Within vdW-DF-cx, Na3As-type Li3P is found to have an average volume per atom of 15.2 Å³/atom. Measurements on it find a volume of 14.63 Å³/atom (167 K, diffraction).